Q: What does revPBE give for a TaTiSi₂(100) slab (space group Cmmm, orthorhombic) (5.4 Å film) (remark: doubtful: it includes the strain energy of another functional's geometry)?
A: The surface energy per unit area is 1.8 J m-2.

Task: estimate the PBE0 result for NaSi2N3 (space group Cmc21).
Answer: calculated E_gap 6.5 eV

Task: estimate the PBE+D3(BJ) result for K₂MgH₂F₂ (space group I4/mmm, tetragonal) (remark: without LO-TO splitting).
Answer: highest optical phonon frequency at Γ 1102 cm⁻¹

Q: What does MACE-MPA-0 (machine-learned potential) give for a neutral Sn-on-Si antisite (site 6 of 6) in ordered Sn₀.₄Si₀.₆ (space group Cm, monoclinic) (30-atom cell, Si-rich)?
A: The formation energy is -0.6 eV.

Q: What does PET-OMat-S (machine-learned potential) give for a neutral Ge-on-Pt antisite in PtPd₃Ge₄ (space group Pm, monoclinic) (32-atom cell, from the pure elements)?
A: The formation energy is 2.2 eV.

Task: estimate the PET-OMat-S (machine-learned potential) result for Ti₂Mo₂CN (space group Imm2, orthorhombic).
Answer: enthalpy of formation -0.6 eV/atom

Task: estimate the PBEsol result for a Co(311) slab (space group Fm-3m, cubic) (10.4 Å film).
Answer: electronic DOS in a window of about ±0.2 eV centered on the Fermi energy 1.113 states/eV per atom, degree of spin polarisation around EF -71.46 % and highest spin moment of any atom 1.823 Bohr magnetons

Q: What does PBEsol give for Sc2Hf2CuAg3 (space group I4mm)?
A: The electronic DOS in a window of about ±0.4 eV centered on the Fermi energy is 1.047 states/eV per atom and the formation energy referenced to the P4/mmm phases of ScHfCu₂ and ScHfAg₂ is 14.65 meV atom⁻¹.

Task: estimate the PBEsol result for a neutral Pd vacancy (site 1 of 2) in Pd3Cu (space group I4/mmm) (32-atom cell).
Answer: average outward displacement of the defect's nearest neighbors -0.042 Å and maximum host-atom displacement Δr_max 0.081 Å

Task: estimate the PBE result for the (100) surface of LaAuAl3 (space group I4mm) (8.8 Å film).
Answer: average nearest-neighbour interatomic distance 2.724 Å, slab thickness d between the centres of the outermost atoms 6.844 Å and minimum nearest-neighbour distance 2.510 Å

Task: estimate the PBEsol result for a neutral interstitial O atom in TaSiAs (space group P4/nmm, tetragonal) (24-atom cell, from the pure elements).
Answer: formation energy -0.2 eV

Q: What does HSEsol give for an orthorhombic BaH₂(001) slab (3.9 Å film)?
A: The calculated E_gap is 3.3 eV.

Q: What does PBE+D3(BJ) give for Cu2NF (space group P-4m2)?
A: The electronic DOS in a window of about ±0.4 eV centered on the Fermi energy is 0.376 states/eV per atom.

Task: estimate the MACE-MPA-0+D3(BJ) (machine-learned potential) result for an ordered KCl₀.₅Br₀.₅(11-20) slab (space group R-3m, rhombohedral) (4.5 Å film).
Answer: surface energy per unit area 0.4 J m-2

Q: What does r²SCAN give for a WFe₂Al(110) slab (space group Fm-3m, cubic) (6.2 Å film) (remark: not the ground state)?
A: The net magnetic moment μ is 0.6 μB per atom.

Task: estimate the PBE result for a Ni₂GaAs(010) slab (space group Pmn2₁, orthorhombic) (10.9 Å film).
Answer: calculated E_gap 0.0 eV

Task: estimate the r²SCAN result for As replacing O in baddeleyite-type TaNO (1 in 8).
Answer: substitution energy 9.2 eV

Task: estimate the SevenNet-l3i5 (machine-learned potential) result for C substituting for N (next to 5 Sc and 1 Y) in YSc2N3 (space group I4/mmm) (1 in 15).
Answer: substitution energy 3.1 eV

Q: What does PW91 give for a Co₃Ag(100) slab (space group I4/mmm, tetragonal) (5.5 Å film)?
A: The work function φ is 4.3 eV.

Q: What does PBEsol give for Li₆VPO₈ (space group Pm, monoclinic) (remark: doubtful)?
A: The conduction-band effective mass is 7.12 m_e.

Task: estimate the PBE result for Nb replacing Mo in W₂MoSi₆ (space group C222, orthorhombic) (1 in 4).
Answer: calculated E_gap (HOMO-LUMO) 0.000 eV

Q: What does HSE06 give for a 2D sheet of ordered Mo₀.₅W₀.₅Te₂ (remark: doubtful: the step to a band edge, which was taken from another method's bands, may not hold here)?
A: The calculated E_gap is 1.7 eV.

Q: What does PBE give for an ordered Ta₀.₅Nb₀.₅(010) slab (space group Cmme, orthorhombic) (9.4 Å film)?
A: The work function φ is 4.7 eV.

Measurements on GaSb (F-43m) find a formation enthalpy of -41.9 kJ/mol.
Task: estimate the PBE result for GaSb (space group P4/mmm, tetragonal).
Answer: enthalpy of formation 0.0 eV/atom